ScHfPt5 (space group P4/mmm) / DFT-r2SCAN / mean atomic volume 17.6 Å³ per atom
Nb3GaSi5 (space group P3_121) / DFT-r2SCAN / mean atomic volume 14.9 Å³ per atom
MnN (manganese mononitride) (space group F-43m) / r2SCAN+rVV10 / mean atomic volume 10.9 Å³ per atom
Nb6HgAl (space group P4/nmm) / DFT-r2SCAN / mean atomic volume 18.4 Å³ per atom
B14As3P11 (space group P-4m2) / r2SCAN+rVV10 / mean atomic volume 12.0 Å³ per atom
CsIO3 (cesium iodate) (space group R3m) / DFT-r2SCAN / mean atomic volume 20.6 Å³ per atom [measured: volume = 20.37 Å³/atom (296 K, diffraction)]
Ti5C4N (space group R-3m) / DFT-r2SCAN / mean atomic volume 10.0 Å³ per atom
Lu7GeNb7WO32 (space group P1) / DFT-r2SCAN / mean atomic volume 12.0 Å³ per atom
RhIr4 (space group I4/m) / DFT-r2SCAN / mean atomic volume 14.1 Å³ per atom
Pt2NiAl (space group I4/mmm) / r2SCAN+rVV10 / mean atomic volume 13.5 Å³ per atom
Cr9Si2O15(CH3)2(BO3) (space group P-1) / r2SCAN+U+rVV10 / mean atomic volume 10.3 Å³ per atom
Ti6Ru7Be (space group R-3) / DFT-r2SCAN / mean atomic volume 13.9 Å³ per atom
Hf3Ti3Ru8Sn2 (space group Pm-3m) / r2SCAN+rVV10 / mean atomic volume 15.6 Å³ per atom
Zn15Ni13Co2O30(OH)2 (space group Cm) / r2SCAN+U / mean atomic volume 9.3 Å³ per atom
LaBiO3 (space group C2/m) / LAK / mean atomic volume 19.2 Å³ per atom
Ti8Ge3N6 (space group P-6m2) / DFT-r2SCAN / mean atomic volume 11.5 Å³ per atom
Lu8InAl7O24 (space group P-1) / DFT-r2SCAN / mean atomic volume 10.3 Å³ per atom
Hf2AlN MAX phase (space group P6_3/mmc) / DFT-r2SCAN / mean atomic volume 15.6 Å³ per atom
In3AsSe2 (space group P3m1) / r2SCAN+rVV10 / mean atomic volume 29.1 Å³ per atom
Nd4Si4O5N6 (space group P2_13) / DFT-r2SCAN / mean atomic volume 13.9 Å³ per atom
LaPt4Au (space group F-43m) / DFT-r2SCAN / mean atomic volume 18.5 Å³ per atom
kurnakovite (MgB3O3(OH)5·5H2O) / r2SCAN+rVV10 / mean atomic volume 7.5 Å³ per atom
WReAl2B2 (space group Amm2) / DFT-r2SCAN / mean atomic volume 11.3 Å³ per atom
In2ThN2 (space group Cm) / DFT-r2SCAN / mean atomic volume 20.7 Å³ per atom